Computed values

Measurements on unstrained Li (Im-3m) find a plasma energy of 6.4 eV (by fitting optical data) and a plasma energy of 6.4 eV (Drude fit to optical data). We ran r2SCAN on hexagonal close-packed lithium (uniaxial strain ∥ [0001]: -1.5%) and found that its near-Fermi-level density of states (DOS, window half-width ≈ 0.2 eV) is 0.454 states/eV per atom, its Fermi-surface average of v_F is 8.390 10⁵ m/s, its ħω_p (directional average) is 6.777 eV, its basal-plane Drude plasma energy ħω_p is 6.710 eV, its free-carrier plasma energy in the c direction is 6.909 eV and its ρ_0λ averaged over transport directions is 9.748 10⁻¹⁶ Ω m².

We ran r2SCAN on V2CN (P3m1) (constrained to the Nb2CN lattice) and found that its near-Fermi-level density of states (DOS, window half-width ≈ 0.2 eV) is 0.710 states/eV per atom, its Fermi-surface average of v_F is 1.359 10⁵ m/s, its spin polarization near E_F is 99.87 % and its max. atomic spin moment m_s is 1.615 Bohr magnetons.